formula & symmetry & system & method & remark & V/N [Å³ per atom] & experiment \\
\hline
ZnCaBaP$_2$ & Cmc2$_1$, orthorhombic & - & r²SCAN & - & 25 & - \\
Be$_2$Zn$_3$S$_4$Se & I$\bar{4}$m2, tetragonal & - & r²SCAN & - & 18 & - \\
tetragonal GdPt3Ge & P4mm, #99 & - & PET-OMat-S (machine-learned potential) & - & 19 & - \\
ZnCuRhHf & I$\bar{4}$m2, tetragonal & - & PET-OMat-S (machine-learned potential) & - & 15 & - \\
Sn$_2$Au$_4$Ba$_2$SeS$_5$Te$_2$ & P1, triclinic & - & PBEsol & - & 28 & - \\
GaInHf$_4$ & Cmmm, orthorhombic & - & r²SCAN & - & 21 & - \\
barium hexafluoroiridate(IV) & R$\bar{3}$m, rhombohedral & uniaxially strained by +3% along [11$\bar{2}$0] & SevenNet-0 (machine-learned potential) & - & 16 & unstrained BaIrF6 (R-3): volume = 14.38 Å³/atom (293 K, diffraction) \\
dizirconium silicide & P4/nmm, tetragonal & - & r²SCAN & - & 20 & Zr2Si (I4/mcm): volume = 19.39 Å³/atom (diffraction) \\
Ga$_2$Al$_5$P$_6$As & R3m, rhombohedral & - & SevenNet-l3i5 (machine-learned potential) & - & 21 & - \\
Cd4HgO5 & C2/m & +2.4% biaxial strain in the (001) plane & PBEsol & - & 14 & - \\
Ga$_3$NAs$_2$ & I$\bar{4}$m2, tetragonal & - & WC & - & 19 & - \\
AuSn$_3$Ag$_{12}$ & Fmm2, orthorhombic & - & r²SCAN & - & 18 & - \\
TlSrO$_6$I & P312, trigonal & - & optB88-vdW & - & 16 & - \\
C$_5$H$_{13}$O$_3$P & P2$_1$/c, monoclinic & - & SevenNet-0+D3(BJ) (machine-learned potential) & - & 9 & volume = 8.98 Å³/atom (100 K, diffraction) \\
Ta6VFe & Cmmm & - & PBEsol & - & 16 & - \\
LaLu5Ru4Ni2 & I4/mmm & - & HSE06 & - & 19 & - \\
AlPt$_{12}$Fe$_3$ & P4/mmm, tetragonal & - & PBEsol & not the ground state & 14 & - \\
cerium gallate & Pm$\bar{3}$m, cubic & - & r²SCAN & - & 12 & - \\
AlFeSi & C2/m, monoclinic & - & PBEsol & - & 13 & - \\
Mg$_3$TeSe$_2$ & Immm, orthorhombic & - & r²SCAN & - & 22 & - \\
bismuth dioxide & P4$_2$/mnm, tetragonal & relaxed from Imma & MS-B86bl & - & 16 & BiO2 (P21/m): volume = 23.80 Å³/atom (298 K, diffraction) \\
Sc2Ga2SnO8 & C2/m & - & MACE-MPA-0 (machine-learned potential) & - & 12 & - \\
NbAu & Pnma & - & r²SCAN & - & 18 & - \\
RbPH & P1, triclinic & - & AM05 & - & 29 & - \\